Experiment gives unstrained AlN (P63mc) a volume of 10.43 Å³/atom (diffraction). PBEsol predicts that AlN in P6$_{3}$/mmc, No. 194 (+0.75% uniaxial strain along [11-20]) has an average volume per atom of 8.5 Å^3/atom.

PBEsol gives Al$_{2}$Pt$_{3}$Ti in P-3m1, No. 164 an average volume per atom of 14.8 Å^3/atom.

Measurements on BNaPt3 (P6/mmm) find a = 5.547, c = 5.504 Å (diffraction). PBEsol predicts that BNaPt$_{3}$ in P6/mmm, No. 191 has a lattice constant a of 5.532 Å, a c lattice constant of 5.511 Å, a crystal density of 14.07 g cm⁻³ and a mean distance to the closest neighbouring atom of 2.265 Å.

PBEsol gives Au$_{3}$CdPb in P3m1, No. 156 (-1.5% uniaxial strain along [11-20]) a DOS within ~0.2 eV of E$_{F}$ of 0.291 states/eV per atom, a strain energy per atom of 0.136 meV/atom and a σ (uniaxial, tension positive) of -0.093 GPa.

PBEsol gives Al$_{2}$Ga$_{4}$N$_{3}$PSb$_{2}$ in Pm, No. 6 (+0.8% uniaxial strain along [001]) a maximum distance from Sb to its first-shell neighbors of 2.764 Å and a ⟨ε$_{⊥}$⟩ of -0.226 %.

SevenNet-0 (machine-learned potential) gives HgZnIn4O8 in F-43m a longitudinal wave speed c$_{L}$ in a polycrystal of 4.995 km s⁻¹, a polycrystalline transverse sound velocity of 2.363 km s⁻¹ and a θ$_{D}$ from the mean sound velocity of 327.7 K.

Measurements on AlCuS2 (I-42d) find an electron mass of 0.12 m_e (single crystal, exciton reflectivity analysis). PBE predicts that chalcopyrite AlCuS$_{2}$ has an electron effective mass m* of 0.21 m_0.

PBEsol predicts that BaB6 in Pm-3m (-1.2% biaxial strain in the (110) plane) has a strain energy per atom of 3.767 meV/atom and a direction-averaged in-plane stress σ$_{ip}$ (positive for tension) of -4.569 GPa.

PBE gives K2LiSb in Cmcm an average volume per atom of 36.1 Å^3/atom.

SevenNet-l3i5 (machine-learned potential) gives O$_{2}$Th in Pnma, No. 62 an E − E$_{fluorite}$ of 154.1 meV/atom.

In experiments on Ga0.8In0.2As (alloy, F-43m), the band gap is 1.13 eV (film, 300 K, direct, epitaxial single crystal on (100) GaAs, n = 1e17 to 1e18 cm-3, electroreflectance). r2SCAN predicts that InGa4As5 in R3m has a calculated E$_{gap}$ of 0.16 eV.

PET-OMat-S (machine-learned potential) predicts that BaO$_{6}$Ti$_{3}$ in P4/mmm, No. 123 (at 6 GPa) has an average volume per atom of 11.8 Å^3/atom.

PBE predicts that Na4AsBr in I4/mmm (-2% biaxial strain in the (001) plane) has an average volume per atom of 28.0 Å^3/atom.

r2SCAN predicts that HfTa2C2Si in P-3m1 (at 2.5 GPa) has a lattice constant a of 3.156 Å, a c lattice constant of 9.274 Å, a crystal density of 12.30 g cm⁻³, a mean distance to the closest neighbouring atom of 2.284 Å, a distance from tantalum to the closest atom in its first coordination shell of 2.160 Å and a maximum distance from Ta to its first-shell neighbors of 2.160 Å.

PBE+U predicts that AgMnO$_{4}$Os in P4$_{1}$22, No. 91 has an average volume per atom of 13.1 Å^3/atom.

r2SCAN predicts that CdHgS$_{2}$ in R3m, No. 160 (+2.4% biaxial strain in the (0001) plane) has a strain along the (0001) plane normal of -2.232 %.

PBEsol predicts that orthorhombic MgCeLuGe₂ in Cmmm has a net magnetic moment μ of 0.10 μ_B/atom.

SevenNet-l3i5 (machine-learned potential) gives Os in P6$_{3}$/mmc, No. 194 (+1% biaxial strain in the (11-20) plane) a strain energy per atom of 4.750 meV/atom and a direction-averaged in-plane stress σ$_{ip}$ (positive for tension) of 5.305 GPa.

When ZrN (Fm-3m) is measured, the volume is 11.99 Å³/atom (diffraction). PBE gives rock-salt ZrN in Fm-3m an average volume per atom of 12.2 Å^3/atom.

Measurements on CTi (Fm-3m) find a = 4.329 Å (NaCl (B1) type, stoichiometric composition) and a density of 4.9 g/cm³ (cubic). PBEsol gives rock-salt CTi in Fm-3m, No. 225 a lattice constant a of 4.293 Å, a crystal density of 5.027 g cm⁻³ and a mean distance to the closest neighbouring atom of 2.147 Å.

PBE+U predicts that AgCrO$_{4}$Ta in P4$_{3}$22, No. 95 has a maximum site-projected spin moment of 3.710 Bohr magnetons.

r2SCAN predicts that tetragonal Ruddlesden-Popper Hf$_{2}$O$_{7}$Sr$_{3}$ has a calculated E$_{gap}$ of 4.27 eV.

In experiments on unstrained ZnSe (F-43m), the volume is 22.76 Å³/atom (diffraction). PBEsol predicts that 6H-ZnSe in P63mc (+1.5% uniaxial strain along [1-100]) has an average volume per atom of 22.5 Å^3/atom.

Experiment gives MgO (Fm-3m) a volume of 9.28 Å³/atom (77 K, diffraction). PBE gives wurtzite MgO in P6$_{3}$mc, No. 186 an average volume per atom of 12.2 Å^3/atom.

SevenNet-0 (machine-learned potential) gives AlLu$_{2}$O$_{6}$Sc in R3, No. 146 a formation energy per atom of -3.47 eV atom⁻¹.

MACE-MPA-0 (machine-learned potential) gives InN$_{2}$Y in C2/m, No. 12 (-2% uniaxial strain along [100]) an average volume per atom of 13.8 Å^3/atom.

LDA gives BiNa$_{6}$Sb in P-6m2, No. 187 (-1% uniaxial strain along [0001]) a strain energy per atom of 0.465 meV/atom and a σ (uniaxial, tension positive) of -0.534 GPa.

PET-OMat-S (machine-learned potential) predicts that As$_{4}$BIn$_{3}$ in Pm, No. 6 has an average volume per atom of 25.1 Å^3/atom.

As measured, Au (ccp, Fm-3m) has a density of 19.32 g/cm³ (293 K). PBEsol predicts that dhcp Au has a crystal density of 18.91 g cm⁻³, a lattice constant a of 2.888 Å and a c lattice constant of 9.573 Å.

PBE+D3(BJ) predicts that TiSnS4 in P3m1 (remark: doubtful) has a harmonic mean of the directional hole effective masses of 0.759 m_0.

PBE gives Ag$_{2}$In in P6$_{3}$/mmc, No. 194 (at 10 GPa) a relative change in volume ΔV/V$_{0}$ of -9.783 %.

PET-OMat-S (machine-learned potential) predicts that CNNbTa in P3m1, No. 156 (remark: without LO-TO splitting) has a highest Γ-point phonon frequency of 679 cm-1.